Calculated properties

Crystal & Space group & Functional & Average volume per atom [A^3/atom] & lab value \\
\hline
AlGaB₂P₄ & P4̄2m, No. 111 & DFT-PBEsol & 15.6 & - \\
magnesium zinc selenide (MgZnSe₂) & R3m, No. 160 & DFT-PBEsol & 24.2 & - \\
3R-MoS₂ & - & MACE-MPA-0+D3(BJ) (machine-learned potential) & 17.5 & volume 17.68 Å³/atom (diffraction) \\
tetragonal WSi₂ & - & PET-MAD-S 1.6 (machine-learned potential) & 13.3 & volume 13.48 Å³/atom (diffraction) \\
ScNb₃Re₂ intermetallic & Imm2, No. 44 & PET-OMAD-S (machine-learned potential) & 17.7 & - \\
MnFe₂Co intermetallic & Imm2, No. 44 & PET-OMat-S (machine-learned potential) & 11.4 & - \\
lanthanum aluminum oxide (LaAlO₃) & Imma, No. 74 & MACE-MPA-0 (machine-learned potential) & 11.2 & LaAlO3 (Pm-3m): volume 11.08 Å³/atom (diffraction) \\
rock-salt LaAs & Fm-3m & DFT-PBE & 29.7 & volume 28.72 Å³/atom (diffraction) \\
scandium indium oxide (ScInO₃) & C2/m, No. 12 & MACE-MPA-0 (machine-learned potential) & 13.0 & - \\
YSc3Al2N6 & Pm & DFT-PBE & 11.8 & - \\
B2 AlCo & - & DFT-PBE & 11.6 & - \\
cesium calcium zinc bromide (Cs₂CaZnBr₆) & Fm3̄m, No. 225 & PET-OMat-S (machine-learned potential) & 34.5 & - \\
calcium hafnium zirconium sulfide (Ca₂HfZrS₆) & R3, No. 146 & WC & 23.1 & - \\
MgIn2SnN4 & Pm & DFT-PBEsol & 14.8 & - \\
Li₂SeO₄ & P2₁/c, No. 14 & DFT-PBEsol & 13.0 & Li2SeO4 (R-3): volume 12.41 Å³/atom (diffraction) \\
γ-CsPbBr₃ & - & DFT-PBE & 40.4 & volume 39.66 Å³/atom (293 K, diffraction) \\